DFT results

Q: What does DFT (r2SCAN) give for Nb₃Cd (space group C2/m, monoclinic)?
A: The net magnetization is 0.00 Bohr magnetons per atom.

Experimentally, MgO2 (Pa-3) has an optical gap of 4.41 eV (nanostructure, UV-Vis absorption).
Q: What does hybrid DFT (HSE06) give for pyrite-type magnesium peroxide?
A: The theoretical bandgap is 6.35 eV.

Task: estimate the DFT (r2SCAN) result for MnCo₂Al₄ (space group R3̄m, rhombohedral).
Answer: E_form -0.41 eV atom⁻¹

Task: estimate the DFT (r2SCAN) result for Mg₃Pt (space group P6₃cm, hexagonal).
Answer: shear modulus of elasticity 29 GPa and Young's modulus 77 GPa

Q: What does DFT (r2SCAN) give for the (310) facet of Na₃BiO₃ (space group I4̄3m, cubic)?
A: The specific surface energy is 0.40 J m-2.

Task: estimate the GW (G0W0 from r2SCAN) result for InGa₂P₃ (space group Cc, monoclinic) (start: r²SCAN).
Answer: theoretical bandgap 2.24 eV

Q: What does r2SCAN+rVV10 give for LaAlSi (space group I4₁md, tetragonal)?
A: The ρ is 4.71 g/cm^3, the energy relative to the most stable decomposition products is -57 meV per atom, the atomization energy per atom is 5.02 eV atom⁻¹ and the total density of states (TDOS) at EF is 0.10 per eV per atom.

Q: What does r2SCAN+U give for the (211) facet of tetragonal copper chromite (space group I4₁/amd, tetragonal) (remark: may be polar)?
A: The specific surface energy is 1.62 J m-2.

Q: What does DFT (r2SCAN) give for BeGe20Si10N40 (space group Pm)?
A: The bulk modulus B0 is 212 GPa.

Q: What does the study of a defect (r2SCAN+rVV10, against HSE06's band edges) give for Sb_{Se} in β-tin selenide?
A: The ΔHf of the defect at EF = E_VBM + Eg/2 in its most favorable growth limit is 0.70 eV.

Task: estimate the DFT (r2SCAN) result for Cu₃Sb (tricopper antimonide) (space group P2₁/c, monoclinic).
Answer: net magnetization 0.00 Bohr magnetons per atom

Task: estimate the DFT (r2SCAN) result for Ti₂CO (space group R3̄m, rhombohedral).
Answer: volume 10.0 Å³ per atom

Q: What does DFT (r2SCAN) give for a neutral N vacancy in Be9Sc2N8 (space group P63/mmc)?
A: The M_tot(with vacancy) − M_tot(pristine) is 0.00 μ_B.

Task: estimate the r2SCAN+U result for K₁₆NiMo₇O₃₂ (space group Pm, monoclinic) (spin polarisation off).
Answer: E_form -2.03 eV atom⁻¹

Task: estimate the r2SCAN+rVV10 result for Ba₂Ir (space group P6₃/mmc, hexagonal).
Answer: E_form 0.02 eV atom⁻¹

Q: What does a fit to the RPA's screening (on r2SCAN's bands) give for Bi2SiO4(SO4) (space group I-4)?
A: The inverse screening length is 1.41 Å⁻¹.

Task: estimate the band alignment (HSE06, as a correction to r2SCAN+rVV10) result for the (001) facet of Sr₄BiO₇ (space group P2₁, monoclinic) (remark: about 0.9 eV less on a face of like energy).
Answer: electron barrier height Φe from Si at the most stable surface calculated with HSE06 1.90 eV

Task: estimate the DFT (r2SCAN) result for Li2CuAl4Si2 (space group I4/mmm).
Answer: bulk modulus B0 61 GPa

Task: estimate the hybrid DFT (HSE06) result for MoB6O12 (space group R-3).
Answer: theoretical minimum direct energy gap 4.09 eV and theoretical fundamental gap including spin–orbit effects 4.04 eV

Q: What does r2SCAN+rVV10 give for RbAsS₆ (space group P2₁/m, monoclinic)?
A: The volume is 27.5 Å³ per atom.

Task: estimate the r2SCAN+rVV10 result for CsGe₈Nb₃₂Te₃₂ (space group P4/m, tetragonal).
Answer: ρ 6.04 g/cm^3, energy relative to the most stable decomposition products 10 meV per atom, atomization energy per atom 5.12 eV atom⁻¹ and total density of states (TDOS) at EF 0.13 per eV per atom

Q: What does r2SCAN+U give for Mg₃Ni₄O₈ (space group R3̄m, rhombohedral)?
A: The volume is 9.6 Å³ per atom.

Task: estimate the DFT (PBEsol) result for HfRe₃N₆ (space group P6₃/mcm, hexagonal).
Answer: volume 11.2 Å³ per atom

Task: estimate the DFT (PBEsol) result for the (301) surface of Co10Ni2BP11 (space group Pm) (no spin).
Answer: specific surface energy 1.59 J m-2